DFT results

1. In5 N7 Y2 in No. 166: r2SCAN theoretical minimum direct band gap 1.332 eV
2. Ge1 Hg2 Se4 in No. 82, lattice parameters set to Hg<sub>2</sub>SnSe<sub>4</sub> values: RPBE theoretical energy gap 0.5 eV; vs experiment: unstrained Ge1 Hg2 Se4 (I-4): optical gap = 1.17 eV (at an unstated temperature, by diffuse reflectance)
3. Al4 Co2 Ti1 in No. 8, -2.25% [001] uniaxial strain, lateral dimensions fixed: r2SCAN theoretical energy gap 0.0 eV
4. Ni3 Pt1 Si4 in No. 6, +1% equibiaxial strain in (001): PBE density of states within about 0.2 eV of the Fermi energy 0.278 states/eV per atom, strain energy per atom 2.194 meV atom⁻¹, average in-plane stress (σ<sub>xx</sub> + σ<sub>yy</sub>)/2 (tensile > 0) 2.727 GPa
5. Al1 Ga1 Mn1 S4, two-dimensional (2D) nanosheet, lattice parameters set to MnGaAlSe<sub>4</sub> values: PBEsol theoretical energy gap 0.0 eV
6. Ge1 Si2 Ta2 Zr1 in No. 65, external pressure of 15 GPa: PBE density of states within about 0.2 eV of the Fermi energy 0.448 states/eV per atom
7. Co6 Ta1 W1 in No. 187: PET-MAD-S 1.6 (machine-learned potential) mean atomic volume 11 Å3/atom
8. ordered Ba<sub>0.5</sub>Sr<sub>0.5</sub>VO<sub>3</sub> in No. 123: PET-OMat-S (machine-learned potential) incompressibility 158 GPa
9. Pb2SeTe in P4/mmm, +1.5% uniaxial strain along [110]: BLYP theoretical energy gap 0.4 eV; vs experiment: unstrained PbSe0.5Te0.5 (alloy, Fm-3m): band gap = 0.3 eV (300 K, optical gap)
10. ordered SnS<sub>0.25</sub>Se<sub>0.375</sub>Te<sub>0.375</sub> in No. 25, -2% equibiaxial strain in (010): HSE06 theoretical energy gap 0.0 eV
11. In5SbAs4 in R3m: MACE-MPA-0 (machine-learned potential) lowest optical phonon frequency at Γ (imaginary shown as negative) 26.56 cm-1
12. Tl3CrO3 in I-43m: PBE+U largest atomic spin magnetic moment 2.890 μB
13. Pb4SeSTe2 in P2/m: HSEsol theoretical minimum direct band gap 0.777 eV
14. Al2 C4 Ti3 V3 in No. 156: PBE crystal density 4.679 g cm⁻³, average nearest-neighbor distance 2.171 angstrom, cell length a 2.997 angstrom, unit cell dimension c 18.18 angstrom, mean V-site bond distance (CN = 3) 2.017 angstrom
15. Nb1 S4 W1, two-dimensional (2D) nanosheet, lattice parameters set to NbWSe<sub>4</sub> values: PBE+SOC density of states within about 0.2 eV of the Fermi energy 0.389 states/eV per atom
16. B1 Bi2 In1 in No. 160: PET-MAD-S 1.6 (machine-learned potential) mean atomic volume 28 Å3/atom
17. kieserite-type MgH<sub>2</sub>SeO<sub>5</sub> in No. 15, uniaxial strain ∥ [010]: -3%: PBE mean atomic volume 11 Å3/atom
18. ordered Na<sub>0.5</sub>Li<sub>0.5</sub>SbF<sub>6</sub> in No. 166: PBEsol (remark: doubtful) hole conductivity effective mass (directional harmonic mean) 4.264 mₑ
19. bcc iron: PBE density of states within about 0.2 eV of the Fermi energy 0.962 states/eV per atom, average electron speed at the Fermi level 3.963 10⁵ m/s, spin polarization around the Fermi energy 47.85 %, arithmetic mean of the Voigt and Reuss shear moduli 86.40 GPa, Hill Young's modulus E<sub>H</sub> 225.6 GPa, second-order elastic constant C<sub>11</sub> 278.8 GPa; vs experiment: shear modulus = 81 GPa (298 K), Young's modulus = 211 GPa (ferrite (bcc), 293 K, dynamic technique), C11 = 243.1 GPa (bcc)
20. titanium monosilicide (TiSi) in No. 65, ε<sub>biax</sub> = +4.5% in the (010) plane, all other strains zero: r2SCAN theoretical energy gap 0.0 eV; vs experiment: unstrained TiSi (Pnma): band gap = 0 eV (metallic, no gap)
21. K1 La1 O6 Zr2 in No. 38: PBEsol crystal density 5.409 g cm⁻³, average nearest-neighbor distance 2.178 angstrom, cell length a 8.301 angstrom, b 5.787 angstrom, unit cell dimension c 5.834 angstrom, mean distance between the La site and its first-shell neighbors 2.510 angstrom
22. Ce2Cl3Br3 in Pm: PET-OMat-S (machine-learned potential) mean atomic volume 29 Å3/atom
23. Al4 B10 Cr1 in No. 191: PBE mean atomic volume 8 Å3/atom
24. ordered K<sub>0.5</sub>Li<sub>0.5</sub>TaO<sub>3</sub> in No. 155: PBEsol cell length a 5.491 angstrom, unit cell dimension c 13.75 angstrom, crystal density 6.994 g cm⁻³, average nearest-neighbor distance 2.072 angstrom
25. rock-salt lead(II) sulfide: optB88-vdW mean atomic volume 27 Å3/atom; vs experiment: volume = 25.86 Å³/atom (120 K, diffraction)
26. Nb2 Sn1 Te6, two-dimensional (2D) nanosheet: PBE (remark: doubtful) density of states within about 0.2 eV of the Fermi energy 0.492 states/eV per atom
27. xenotime-type lutetium orthophosphate: PBEsol heat of formation -3.1 eV per atom; vs experiment: formation enthalpy = -1956 kJ/mol (powder, 298.15 K, oxide-melt solution calorimetry)
28. Br2 Cd3 Cl2 F2 in No. 69, uniaxial strain ∥ [001]: +0.5%: PBE conduction-band effective mass 0.30 mₑ
29. C3 Sn1 in No. 115: PBE crystal density 6.173 g cm⁻³, average nearest-neighbor distance 1.811 angstrom, cell length a 2.985 angstrom, unit cell dimension c 4.671 angstrom, mean Sn-site bond distance (CN = 4) 2.121 angstrom
30. tantala (Ta<sub>2</sub>O<sub>5</sub>) in No. 65: PET-OMat-S (machine-learned potential) total energy with respect to the I4/mmm structure -122.8 meV atom⁻¹
31. Hg1 Pb1 S2 in No. 160: r²SCAN+D3(BJ) (remark: doubtful) heat of formation -0.4 eV per atom
32. ordered Li<sub>3</sub>SeCl<sub>0.5</sub>I<sub>0.5</sub> in No. 123: PBE heat of formation -1.2 eV per atom